Calculated properties

Q: What does PBE give for La2Ir3PtSi4 in P-4m2?
A: The calculated band gap is 0.00 eV.

Task: estimate the PBE result for AlB2-type molybdenum diboride.
Answer: calculated band gap 0.00 eV
When it is measured, the band gap is 0 eV (hexagonal, metallic, no gap).

Q: What does HSE06 with spin-orbit coupling give for LiCaN in Pnma?
A: The calculated band gap is 2.40 eV.

Q: What does HSE06 give for alpha-germanium monosulfide?
A: The calculated band gap is 0.32 eV.
Experimentally, it has a band gap of 1.59 eV (single crystal, room-temperature absorption).

Task: estimate the PBE result for PaPt₃ in Pm3̄m, cubic.
Answer: calculated band gap 0.00 eV

Q: What does PBE give for TbMn₂Si₂ in I4/mmm, tetragonal (remark: 4f levels left out)?
A: The calculated band gap is 0.00 eV.

Q: What does HSE06 give for RbCd2Zn2Sb3 in P63/mmc?
A: The calculated band gap is 0.47 eV.

Task: estimate the HSE06 result for Cs7SbTe in F-43m.
Answer: calculated band gap 0.28 eV

Q: What does HSE06 give for CsTl₂F₃ in P3₁, trigonal?
A: The calculated band gap is 4.59 eV.

Q: What does HSE06 with spin-orbit coupling give for PbAl₂Te₄ in I422, tetragonal?
A: The calculated band gap is 0.62 eV.

Task: estimate the HSE06 result for Ba₂In₄Ga₂S₁₁ in P1, triclinic.
Answer: calculated band gap 2.88 eV

Task: estimate the r2SCAN result for tantalum borate in I4₁/a, tetragonal.
Answer: calculated band gap 3.60 eV